Computed values

* PbSiAs2 (R3m), two-dimensional (2D) nanosheet, layer count 1: optB86b-vdW (remark: doubtful) IP 3.94 eV
* MgCd4SSe4 (Imm2), (100) surface, 8.5 Å film: PBE+D3 IP 5.72 eV
* ordered Hf0.75Ti0.25S2, two-dimensional (2D) nanosheet: DFT-PBEsol IP 6.14 eV
* BiSb3S3Te3, sheet: HSE06@PBE (remark: doubtful) IP 5.15 eV
* Al2CS (R-3m), (11-20) slab, 9.6 Å thick film: rev-vdW-DF2 IP 4.75 eV
* orthorhombic CrVO4 (Cmcm), (110) surface, 4.6 Å film: DFT-PBEsol IP 6.55 eV
* wurtzite CdTe (P6_3mc), (10-10) slab, 7.9 Å thick film: DFT-PBEsol IP 5.29 eV; vs experimental value: CdTe (F-43m): ionisation energy = 5.78 eV
* β-Ga2Se3 (Cc), (010) slab, 17.5 Å thick film: PBE0@PBE IP 6.30 eV
* CuPt-type In0.5Ga0.5As, (11-20) slab, 4.2 Å thick film: PBEsol+D3 IP 5.26 eV
* MgCdZn2S4 (Cm), (010) surface, 5.9 Å film: DFT-HSE06 IP 6.82 eV
* wurtzite GaSb, (11-20) slab, 12.8 Å thick film: DFT-PBE IP 4.60 eV; vs experimental value: GaSb (F-43m): ionisation energy = 4.91 eV
* AlIn2Cu3O6 (C2/m), (100) slab, 21.1 Å thick film: DFT-PBEsol IP 5.70 eV
* InAlSe2, sheet: DFT-PBEsol (remark: doubtful) IP 5.96 eV
* alpha-SnSe, two-dimensional (2D) nanosheet, layer count 1: r2SCAN+rVV10 IP 4.62 eV; vs experimental value: SnSe (orthorhombic (GeS-type, Pnma)): ionisation energy = 4.92 eV ((100) face, XPS secondary cut-off)
* stishovite (SiO2) (P4_2/mnm), (110) slab, 5.9 Å thick film: r2SCAN+D4 IP 8.51 eV; vs experimental value: SiO2 (amorphous): ionisation energy = 9.4 eV
* ordered Sn0.5Si0.5O2 (P2_12_12), (010) slab, 4.9 Å thick film: WC IP 7.93 eV